DFT results

Within PBEsol, orthorhombic ZnBeS2 (Pmc21) is found to have a theoretical smallest direct gap of 3.240 eV.
CoNi5 (P4/mmm) was studied in r2SCAN-L, where its theoretical band gap equals 0.00 eV.
Within LDA, wurtzite CdS ((11-20) in-plane biaxial strain of +1%) is found to have a theoretical smallest direct gap of 0.801 eV. In the lab, unstrained CdS (P63mc) shows a band gap of 2.58 eV (at 1.3 K).
Within r2SCAN, trigonal AuScSe2 (P-3m1) is found to have an electron effective mass of 0.43 m0.